First-principles data

PBE+U run on FeGaO2I2, sheet finished: largest on-site spin moment = 4.026 μ_B
PBE+U run on Ca2V2Ta2O9 (P-3c1) finished: largest on-site spin moment = 2.670 μ_B
DFT (PBE) run on CdMnSeTe (R3m, No. 160), spins alternating (0001) planes finished: largest on-site spin moment = 4.829 μ_B
DFT (PBE) run on vanadium monoxide (R-3m, No. 166), -0.5% uniaxial strain along [0001] finished: largest on-site spin moment = 1.878 μ_B, E_strain = 0.201 meV/atom, uniaxial stress σ (positive in tension) = -1.005 GPa
PBE+D2 run on SbInNi2O6 (R3, No. 146), +3% biaxial strain in the (0001) plane finished: largest on-site spin moment = 1.430 μ_B; vs experimental value: unstrained SbInNi2O6 (trigonal corundum-related Ni3TeO6 type, R3): ordered moment 1.89 μB (for Ni, 1.7 K, neutron powder diffraction)
rSCAN run on iron thiogallate, sheet (remark: not the ground state) finished: largest on-site spin moment = 3.399 μ_B
DFT (PBEsol) run on EuAl2 (Fd-3m, No. 227) finished: largest on-site spin moment = 6.526 μ_B
DFT (PBE) run on Ca3Pd2Ni2Bi8 (Pbam, No. 55) finished: largest on-site spin moment = 0.000 μ_B
PBE+U run on LiBaMnF6 (Cc, No. 9) finished: largest on-site spin moment = 3.820 μ_B
DFT (PBE) run on vanadium pentasulfide (Cmmm, No. 65), at 0.5 GPa finished: largest on-site spin moment = 0.621 μ_B
DFT (PBEsol) run on CoSnS3 (R3c), spins ferromagnetic finished: largest on-site spin moment = 0.761 μ_B
PBE+D3(BJ) run on CeO (R3m) (remark: not the ground state) finished: largest on-site spin moment = 0.734 μ_B
r2SCAN meta-GGA run on AgNiMnO4 (Imma, No. 74) finished: largest on-site spin moment = 3.010 μ_B
r2SCAN meta-GGA run on Mg2VP2O9 (I4cm) finished: largest on-site spin moment = 1.090 μ_B
PBE+U run on Rb2FeGe2O6 (C222_1, No. 20) finished: largest on-site spin moment = 3.710 μ_B
DFT (PBE) run on Ba2LaCu3O6 (P4/mmm, No. 123), on the lattice of Ba2LaAg3O6 finished: largest on-site spin moment = 0.000 μ_B